Calculated properties

[RPBE] hafnium bismuth antimonide (Hf₆BiSb) (space group P6̄m2): enthalpy of formation = -0.05 eV per atom
[PET-OMat-S (machine-learned potential)] titanium chromium nitride (TiCrN) (space group Cmmm): frequency of the lowest Γ-point optical mode (negative values denote imaginary frequencies) = 99.35 cm⁻¹
[r2SCAN] ordered In₀.₇₅Al₀.₂₅P (space group Cm), -2.4% strain along [001], no Poisson relaxation: energy difference ΔE with respect to the unstrained lattice = 5.946 meV atom⁻¹, σ_uniaxial (tensile > 0) = -3.280 GPa
[PET-OMat-S (machine-learned potential)] zinc-blende BP (space group F4̄3m), uniaxial [111] strain of -3%: V/N = 11.5 Å³ per atom [observed: unstrained BP (F-43m): volume 11.68 Å³/atom (diffraction)]